First-principles data

With PBEsol, we obtain for RbAsCl3F in P1 (-1.5% biaxial strain in the (001) plane) (remark: doubtful) a mean atomic volume of 30 A^3/atom.
With HSE06, we obtain for B₇N₂P₄As in R3m a mean atomic volume of 10 A^3/atom.
With PET-OMat-S (machine-learned potential), we obtain for cubic KTaO₃ (starting from the Pm-3m structure) a mean atomic volume of 13 A^3/atom. Experiment gives KTaO3 (Pm-3m) a volume of 12.69 Å³/atom (298 K, diffraction).
With PBEsol, we obtain for RuCoPbO₆ in P312 (at 4 gigapascals) (remark: doubtful) a mean atomic volume of 12 A^3/atom.
Calculations on Ni₂Ga₂Al in P3̄m1 with GAM yield a mean atomic volume of 14 A^3/atom.
With PBEsol, we obtain for GaAl2AsN2 in P3m1 a mean atomic volume of 14 A^3/atom.
With PET-MAD-S 1.6 (machine-learned potential), we obtain for baddeleyite-type TiO₂ a mean atomic volume of 10 A^3/atom. As measured, it has a volume of 8.68 Å³/atom (diffraction).
With r2SCAN+D3(BJ), we obtain for cubic CdS in F4̄3m (-2% uniaxial deformation along [001]) a mean atomic volume of 25 A^3/atom. Experiment gives unstrained CdS (F-43m) a volume of 24.81 Å³/atom (diffraction).
Calculations on MgZrIrMn in F4̄3m with HISS yield a mean atomic volume of 17 A^3/atom.
With HSE06, we obtain for AgCuIn₂Se₄ in I4̄ (at 4 gigapascals) a mean atomic volume of 25 A^3/atom.
With PBEsol, we obtain for Ba₂AuCuAl₆ in R3̄m a mean atomic volume of 23 A^3/atom.
Calculations on GaSb2BAs4 in P3m1 with r2SCAN-L yield a mean atomic volume of 26 A^3/atom.
Calculations on ZnIr₂Ga in Fm3̄m with HSE06 yield a mean atomic volume of 14 A^3/atom.
With vdW-DF-cx, we obtain for Ru₃Zn in Pmmm a mean atomic volume of 13 A^3/atom.
Calculations on Rb2Li2SeTe in P4mm with PBEsol yield a mean atomic volume of 29 A^3/atom.
Calculations on Al₃B₂P₅ in R3m with r2SCAN yield a mean atomic volume of 17 A^3/atom.
Calculations on Ba₄H₄At₃I in I4mm with SCAN+rVV10 yield a mean atomic volume of 30 A^3/atom.
With vdW-DF3-opt1, we obtain for InPS3 in Immm a mean atomic volume of 23 A^3/atom.
With PBEsol, we obtain for ZnCdSSe in Cm (at 0.5 gigapascals) a mean atomic volume of 23 A^3/atom.
With optPBE-vdW, we obtain for AuIn₂Pd₂Sb in R3̄m a mean atomic volume of 22 A^3/atom.
With PBEsol, we obtain for NaBiZr₂O₆ in Imm2 a mean atomic volume of 13 A^3/atom.
With PBEsol, we obtain for KSnH in P2₁/m a mean atomic volume of 26 A^3/atom.
Calculations on LuBiO₂I₂ in P4mm with rVV10 yield a mean atomic volume of 24 A^3/atom.
With r2SCAN, we obtain for Sr₂ZnTe₂F₂ in P4̄m2 ((100) biaxial strain, ε = +2.4%) a mean atomic volume of 25 A^3/atom.